First-principles data

xenotime-type LuPO4
functional: PBE+D3(BJ)
theoretical min. direct gap: 6.123 eV
experiment: band gap 8.27 eV (approximate value)

CdZn3S2Te2 in P-4m2, -1.6% biaxial strain in the (001) plane
functional: HSE06@PBE
theoretical min. direct gap: 1.517 eV

monoclinic Al3PAsSb in Cm, no. 8, (001) in-plane biaxial strain of +4.5%, no out-of-plane cell relaxation
functional: PBE0
theoretical min. direct gap: 2.419 eV

tetragonal Ba2TiSnO6 in P4mm, no. 99, (001)-plane biaxial strain: +2%
functional: r2SCAN
theoretical min. direct gap: 3.008 eV

SnSSe, sheet, -1% biaxial strain in its plane
functional: HSE06@PBE
theoretical min. direct gap: 2.162 eV

wurtzite BeO in P63mc, no. 186, under uniaxial strain of +1.6% in the [0001] direction, other dimensions fixed
functional: HSE06@PBE
theoretical min. direct gap: 9.319 eV
experiment: unstrained BeO (P63mc): band gap 10.6 eV

antifluorite Li2Te, at a pressure of 2 GPa
functional: B3LYP
theoretical min. direct gap: 4.808 eV

Cd3S2Se in P3m1, -3% biaxial strain in the (0001) plane, other dimensions held
functional: r2SCAN
theoretical min. direct gap: 1.126 eV

hexagonal La2O3 in P-3m1, at 3 GPa
functional: PBE0@PBE
theoretical min. direct gap: 6.542 eV
experiment: La2O3 (C-form, Ia-3): optical gap 5.6 eV (film, onset of strong absorption, UV absorption edge)

orthorhombic HfZrTi2O8 in C222, no. 21
functional: HSE06
theoretical min. direct gap: 3.780 eV

GaN, (0001)-plane biaxial strain: +2%
functional: GW (G0W0@PBE)
theoretical min. direct gap: 2.481 eV
experiment: unstrained GaN (hexagonal, P63mc): band gap 3.4 eV

WSeTe, atomically thin sheet
functional: PBEsol
theoretical min. direct gap: 1.283 eV

MgO
functional: HSE06@PBE
theoretical min. direct gap: 6.631 eV
experiment: band gap 7.8 eV (rock-salt, approximate)

rhombohedral MgZnO2 in R-3m, no. 166
functional: PBEsol+D3
theoretical min. direct gap: 2.426 eV
experiment: MgZnO2 (alloy, P63mc): band gap 4.5 eV (film)

GeZr4O10 in I4/mmm, at 12 GPa
functional: PBEsol
theoretical min. direct gap: 0.720 eV

cubic La2RuTiO6 in Fm-3m, no. 225
functional: PBE0
theoretical min. direct gap: 2.827 eV